SrTlO₆Br in P312, at the lattice parameters of SrTlO₆I | HSE (remark: doubtful: two programs disagree under PBEsol) | calculated electronic band gap 2.3 eV
C₁₄H₁₂Br₄ in P1̄, under an applied pressure of 1 GPa | HSE06+D3 | calculated electronic band gap 3.2 eV
TaHf₇ in I4/mmm, at the lattice parameters of TaNb₇ | OFR2 | average DOS within approximately ±0.2 eV of the Fermi level 1.300 states/eV per atom
Y3Pt2AuIn3 in P-62m | GGA-PBEsol | E_f -1.0 eV atom⁻¹
CO2 in P42/mnm | r2SCAN+D3(BJ) (remark: doubtful: two programs disagree under rVV10) | volume 14 Å³/atom [experiment: CO2 (Pa-3): volume = 14.82 Å³/atom (150 K, diffraction)]
C₈H₁₀N₂ in P2₁/c, under an applied pressure of 4 GPa | optB88-vdW | hole conductivity effective mass (directional harmonic mean) 1.411 m_0
CdPO₂F in P2₁/m | r2SCAN+D3(BJ) | E_f -1.8 eV atom⁻¹
Zr₁₅Ru in Pm3̄m | PET-OMat-S (machine-learned potential) | E_f 0.0 eV atom⁻¹
CSe₂ in P4₂/mnm, relaxed from P41212 | GAM (remark: doubtful: it includes the strain energy of another functional's geometry) | energy per atom referenced to the Pbcn structure -2.57 meV/atom
PbCdF4 in P4/mmm, at 5 GPa | r²SCAN | volume 14 Å³/atom
C9H5N in P-1, +1.5% biaxial strain in the (010) plane | rVV10 | strain energy Es 0.745 meV/atom | mean in-plane stress σ∥ (positive = tensile) 0.719 GPa
HgInN3O6 in R3 | PBE0 | calculated electronic band gap 3.5 eV
Y₂C₃N₆ in C2/m, (001) in-plane biaxial strain of +2.4%, no out-of-plane cell relaxation | r²SCAN (remark: doubtful) | hole conductivity effective mass (directional harmonic mean) 1.615 m_0
Mn₃FePt₄ in P2/m | PET-OMat-S (machine-learned potential) (remark: without LO-TO splitting) | top zone-centre optical mode 236 cm^-1
Rb₂ZnS₂ in Ibam | HSE | calculated smallest direct gap 3.676 eV
SbPbF7 in P-1, at 2 GPa | HSE | calculated smallest direct gap 5.464 eV | hole conductivity effective mass (directional harmonic mean) 2.753 m_0